ordered Ta₀.₂₅Nb₀.₇₅S₂ [P2/m], under biaxial strain of -0.75% in the (001) plane / PBE / atomic volume 19.6 A^3/atom
GaP (gallium phosphide) [R3̄m], +1% (112̄0) biaxial strain, out-of-plane dimension fixed / PBEsol (remark: doubtful) / CBM effective mass 0.25 mₑ [experimental value: unstrained GaP (zincblende, F-43m): electron mass 0.35 m_e (X minimum)]
Sn₃ZnO₄ [C2/m] / LDA / CBM effective mass 0.31 mₑ
Pb₂ZrTiO₆ (PZT 50/50) [Amm2], under biaxial strain of +2.25% in the (001) plane / SevenNet-0 (machine-learned potential) / atomic volume 14.4 A^3/atom
BaPbTi₂O₆ [P4mm] / SevenNet-0+D3(BJ) (machine-learned potential) / formation energy -2.81 eV per atom
CdHgNi4O8 [F-43m] / CHGNet 0.3.0 (machine-learned potential) / elastic constant C11 83.10 GPa / elastic constant C12 127.8 GPa / elastic constant C44 36.37 GPa
KAgBr₂ [P3̄m1] / PET-OMAD-S (machine-learned potential) / atomic volume 28.1 A^3/atom
MnS2 [Fd-3m] / PET-OMat-S (machine-learned potential) / formation energy -0.58 eV per atom [experimental value: MnS2 (Pa-3): formation enthalpy -210 kJ/mol (298 K, thermochemical tables)]
InSb₃Se₂Te₄ [Cm] / PET-MAD-S 1.6 (machine-learned potential) / lowest zone-center optical phonon frequency (negative if imaginary) 36.68 cm-1
cubic perovskite barium stannate, uniaxial strain ε = -1.5% along [110] / PET-OMat-S (machine-learned potential) / atomic volume 14.6 A^3/atom [experimental value: unstrained BaSnO3 (Pm-3m): volume 13.87 Å³/atom (diffraction)]
YLuO₃ [R3c], uniaxial strain ε = +1.5% along [112̄0] / PBEsol / mean transverse strain ε_trans -0.516 %
Nb [Im-3m] / MACE-MPA-0 (machine-learned potential) / elastic constant C11 233.4 GPa / elastic constant C12 120.2 GPa / elastic constant C44 -16.72 GPa [experimental value: C11 246 GPa (cubic, single crystal, 298 K), C12 129.2 GPa (single crystal, 77 K, ultrasonic pulse-echo), C44 28.7 GPa (bcc, single crystal, adiabatic)]